CaCu2Si2 (I4/mmm): calculated and measured properties

Lattice constant c: experiment: 10 Å (ThCr2Si2 type) | calculated: r²SCAN 9.836 Å; DFT-LDA 9.716 Å; GGA-PBEsol 9.799 Å; GGA-PBE 9.882 Å
Lattice constant a: experiment: 4.04 Å | calculated: GGA-PBE 4.066 Å; DFT-LDA 3.973 Å; GGA-PBEsol 4.012 Å; r²SCAN 4.045 Å
Bulk modulus: experiment: 93 GPa | calculated: PET-OMAD-S (machine-learned potential) 96.1 GPa; r²SCAN 101 GPa; GGA-PBEsol 102.1 GPa; r2SCAN+rVV10 104 GPa
Volume: experiment: 16.32 Å³/atom (diffraction) | calculated: r2SCAN+rVV10 15.91 Å³/atom; GGA-PBE 16.52 Å³/atom; LAK 16.46 Å³/atom; SevenNet-l3i5 (machine-learned potential) 16.3 Å³/atom; PET-OMAD-S (machine-learned potential) 15.71 Å³/atom; MACE-MPA-0 (machine-learned potential) 16.53 Å³/atom; PET-OMat-S (machine-learned potential) 16.3 Å³/atom; DFT-LDA 15.34 Å³/atom; AM05 15.76 Å³/atom; r²SCAN 16.05 Å³/atom; rev-vdW-DF2 16.13 Å³/atom; PET-MAD-S 1.6 (machine-learned potential) 16.01 Å³/atom; GGA-PBEsol 15.79 Å³/atom